Ba3O9Ti2Zr (Cmm2, no. 35), +1.6% isotropic strain within the (100) plane
functional: LAK
remark: doubtful
hole mass (harmonic mean over directions): 1.330 m_e

BaPbSn2O6 (Amm2), -0.5% biaxial strain in the (001) plane
functional: HSE
theoretical smallest direct gap: 3.465 eV

Na4Mn5O12 (P-3)
functional: PBE+U
lattice constant a: 5.276 Å
lattice constant c: 9.415 Å

NiPtSi2 (Pmn2_1, no. 31), -1.6% isotropic strain within the (100) plane
functional: GGA-PBE
volume: 14 Å³/atom

OSbTa (P2_1/c, no. 14)
functional: MACE-MPA-0 (machine-learned potential)
volume: 18 Å³/atom

AgAuCu2Sn2 (I4mm, no. 107)
functional: LAK
density of states within about 0.2 eV of the Fermi level: 0.342 states/eV per atom

CuAlO2 (P4/mmm)
functional: PBE+D3(BJ)
density: 4.848 g/cm³
mean distance to the nearest neighbour: 1.959 Å
lattice constant a: 3.610 Å
mean distance from the Al site to its 4 nearest neighbours: 1.805 Å
lab value: CuAlO2 (rhombohedral, R-3m): density 5.104 g/cm³ (X-ray)

GeO4Si (Fmmm, no. 69), under 12 GPa pressure
functional: r²SCAN
electron effective mass: 0.59 m_e

Al2O3 (aluminium oxide) (Pna2_1, no. 33)
functional: r2SCAN+SOC
electron effective mass: 0.39 m_e

Mg5Zn2O7 (C2/m)
functional: r²SCAN
hole mass (harmonic mean over directions): 2.086 m_e

Ge2MgO6Te (Fm-3m, no. 225)
functional: RPBE
theoretical band gap: 2.1 eV

β-Si3N4 (P63/m)
functional: GGA-PBE
hole mass (harmonic mean over directions): 1.028 m_e

Al4SSe2Te (P3m1, no. 156), at the lattice parameters of Ga4TeSe2S
functional: HSE06@PBE
theoretical smallest direct gap: 2.090 eV

Ge6SeTe5 (Cm, no. 8), +2% isotropic strain within the (001) plane
functional: GGA-PBEsol
remark: doubtful: the gap is so narrow that the bands may be inverted
electron effective mass: 0.22 m_e

ZrTiCl8 (P2), +1.5% biaxial strain in the (001) plane
functional: DFT-LDA
volume: 24 Å³/atom

Ag2Co3Eu (P6/mmm, no. 191)
functional: GGA-PBE
remark: doubtful
density of states within about 0.2 eV of the Fermi level: 1.652 states/eV per atom
spin polarisation near the Fermi level: 11.05 %

CdS5Zn4 (I-4m2, no. 119)
functional: r²SCAN
theoretical smallest direct gap: 2.119 eV
lab value: CdS5Zn4 (alloy, F-43m): band gap 3.25 eV (film, 190 nm, optical absorption)

SSe5Ti3 (P3m1, no. 156)
functional: rev-vdW-DF2
volume: 21 Å³/atom

Rb2SnGeBr6 (P4/mmm)
functional: PET-OMAD-S+D3(BJ) (machine-learned potential)
formation energy: -1.3 eV/atom

BrClNa2 (P4/mmm, no. 123)
functional: revPBE
remark: doubtful: it includes the strain energy of another functional's geometry
formation energy: -1.5 eV/atom

Al2LuO6Y (I-42m, no. 121), under 5 GPa pressure
functional: GGA-PBE
volume: 10 Å³/atom

ζ′-Ag2Ga, under 3 GPa pressure
functional: DFT-LDA
remark: doubtful
density of states at the Fermi level: 0.325 states/eV per atom

BN (boron nitride) (Fmm2, no. 42), under 1 GPa pressure
functional: DFT-LDA
remark: without LO-TO splitting
highest zone-center phonon: 1400 cm-1
lab value: BN (hexagonal, AA' stacking, P63/mmc) at ambient pressure: highest zone-centre phonon 1367 cm⁻¹ (infrared spectroscopy)

Cd2S3Zn (C2, no. 5), +2% isotropic strain within the (001) plane
functional: GGA-PBEsol
volume: 23 Å³/atom

SiO2 (P6422), +3% uniaxial strain along [1-100]
functional: r²SCAN
volume: 14 Å³/atom
lab value: unstrained SiO2 (P6222): volume 13.23 Å³/atom (diffraction)

HfSe4Zr (I-4m2, no. 119)
functional: PET-OMat-S+D3(BJ) (machine-learned potential)
volume: 25 Å³/atom

As4Mg3Y2 (P-43m, no. 215)
functional: GGA-PBE
formation energy: -0.8 eV/atom

Mo3Sb2 (R-3m, no. 166), under 3 GPa pressure
functional: revTPSS
volume: 19 Å³/atom

NbS4Te4W3 (P3m1, no. 156), +2.4% isotropic strain within the (0001) plane
functional: DFT-LDA
remark: doubtful
density of states within about 0.4 eV of the Fermi level: 0.244 states/eV per atom

SSeW, two-dimensional crystal
functional: GGA-PBE
ionization potential: 5.3 eV

HfMoO4F2 (Pmmm)
functional: PET-OMAD-S (machine-learned potential)
lowest optical phonon at the zone centre (negative if imaginary): -277.8 cm⁻¹

CrMoN4W2 (P3m1, no. 156)
functional: PET-OMat-S (machine-learned potential)
volume: 10 Å³/atom